orthorhombic GdScO₃
functional: SevenNet-l3i5 (machine-learned potential)
volume: 12.8 Å³ per atom
experimental value: volume = 12.47 Å³/atom (diffraction)

Ga₃Se₂S, two-dimensional structure
functional: SCAN
electron affinity: 3.83 eV

Al3PSb2 [I-4m2], Se substituting for P, 1 in 5
functional: PBEsol
remark: doubtful
net spin moment of the cell: 0.240 μB
largest spin moment on one atom: 0.006 μB

ordered Mg₀.₅Zn₀.₅S₀.₅Se₀.₅ [P3m1, trigonal]
functional: PBE+D3(BJ)
calculated band gap: 2.04 eV

romarchite (SnO), two-dimensional structure, thickness 1 layer
functional: MACE-MPA-0 (machine-learned potential)
remark: doubtful: it includes the strain energy of another functional's geometry
energy of formation: -1.35 eV per atom

zinc-blende GaP [F-43m], neutral Ga-on-P antisite, 32-atom cell
functional: PBEsol
remark: doubtful: the moment doesn't fit the electron count, so bands are partly filled on this k-mesh
net spin moment of the cell: 0.888 μB
largest spin moment on one atom: 0.141 μB

BaSeS [Cc, monoclinic], (010)-oriented surface, d_slab = 4.8 Å
functional: PBE+D3(BJ)
remark: doubtful: it includes the strain energy of another functional's geometry
surface energy: 0.60 J/m²

rhombohedral WS₂, two-dimensional structure, thickness 1 layer
functional: r²SCAN+rVV10
ionization potential: 5.89 eV
experimental value: WS2 (R3m): ionisation energy = 5.74 eV (film, 1 layer)

In₂GaN₃ [Cm, monoclinic], Pb atom occupying a Ga lattice site (site 2 of 2), 16.7% Pb doping
functional: WC
calculated gap between filled and empty levels: 0.000 eV

Ta₉FeCoS₆ [P6̄, hexagonal]
functional: revPBE
remark: doubtful
energy of formation: -0.71 eV per atom

Au [I4/mmm, tetragonal], neutral single vacancy, 27-atom supercell at +1.6% equibiaxial strain parallel to (001), pure elements as reservoirs
functional: EAM (force field)
defect formation energy: 1.19 eV
experimental value: Au (fcc, Fm-3m): vacancy formation energy = 0.98 eV

marcasite-type FeSe2 [Pnnm]
functional: HSE06
remark: doubtful
calculated band gap: 1.61 eV
experimental value: band gap = 1.0 eV (orthorhombic)